Computed values

| Crystal | Space group | Functional | Remark | Result | expt. |
|---|---|---|---|---|---|
| rutile manganese(II) fluoride | No. 136 | HSEsol | - | calculated electronic band gap 4.64 eV | band gap = 9.0 eV (rutile) |
| hexagonal BFe2O12P3 | No. 176 | DFT (LDA) | - | Fe spin moment 3.66 μB | - |
| C15 Co2Zr | - | HSEsol | - | average volume per atom 14.6 A^3/atom | volume = 13.89 Å³/atom (diffraction) |
| monoclinic ClInS4Sb2 | No. 12 | LAK | - | E_form -0.62 eV atom⁻¹ | - |
| BeTe | F-43m | r²SCAN+rVV10 | - | shear modulus of a randomly oriented polycrystal 42.9 GPa; Young's modulus of a randomly oriented polycrystal 104 GPa; ν_iso 0.214; stiffness matrix element C11 103 GPa; stiffness matrix element C12 39.9 GPa; stiffness matrix element C13 39.9 GPa | BeTe (F-43m): C11 = 89 GPa (film, Raman frequencies of folded acoustic phonons) |
| orthorhombic InKO6Te2 | No. 62 | DFT (LDA) | - | length of lattice vector a 12.840 Å; unit-cell edge length b 5.841 Å; c lattice constant 7.834 Å | a = 13.304, b = 5.834, c = 8.251 Å (298 K, diffraction, on the paper's own axes) |
| tetragonal manganese distannide | No. 140 | PBE0 | - | E_form 0.04 eV atom⁻¹ | formation enthalpy = -27.4 kJ/mol (tetragonal, 298 K) |
| cubic potassium tetracyanomercurate | No. 227 | r²SCAN+D4 | - | stiffness matrix element C33 22.4 GPa; stiffness matrix element C44 1.8 GPa; stiffness matrix element C66 1.8 GPa | - |
| B2 cesium bromide | - | HSE06+D3 | - | length of lattice vector a 4.233 Å | a = 4.286 Å (CsCl type, 298 K) |
| monoclinic sodium trititanate | No. 11 | optB88-vdW | without LO-TO splitting | highest Γ-point phonon frequency 883 1/cm | - |
| orthorhombic BaEu2O5Zn | No. 62 | RPBE | - | E_form -2.28 eV atom⁻¹ | - |
| dimorphite (tetraarsenic trisulfide) | - | HSEsol | - | incompressibility 6 GPa | bulk modulus = 17 GPa (β, 298 K, isothermal) |
| hexagonal lead hexaferrite | No. 194 | r²SCANh | - | calculated direct band gap 2.58 eV | - |
| fcc copper | - | HSEsol | - | shear modulus of a randomly oriented polycrystal 54.2 GPa; Young's modulus of a randomly oriented polycrystal 145 GPa; ν_iso 0.337; stiffness matrix element C11 182 GPa; stiffness matrix element C12 131 GPa; stiffness matrix element C13 131 GPa | shear modulus = 48.3 GPa (fcc), Young's modulus = 130 GPa (fcc), Poisson's ratio = 0.36 (commercially pure), C11 = 168.4 GPa (single crystal, 300 K, adiabatic), C12 = 121.4 GPa (cubic, single crystal, 298 K) |
| B2 YRh | Pm-3m | BEEF-vdW, with its ensemble's spread | - | E_form -0.88 eV atom⁻¹ | formation enthalpy = -152 kJ/mol (298 K, high temperature calorimetry) |
| monoclinic lanthanum calcium oxyborate | No. 8 | rVV10 | - | shear modulus of a randomly oriented polycrystal 39.7 GPa; Young's modulus of a randomly oriented polycrystal 105 GPa; ν_iso 0.324; stiffness matrix element C11 154 GPa; stiffness matrix element C12 66.3 GPa; stiffness matrix element C13 82.4 GPa | - |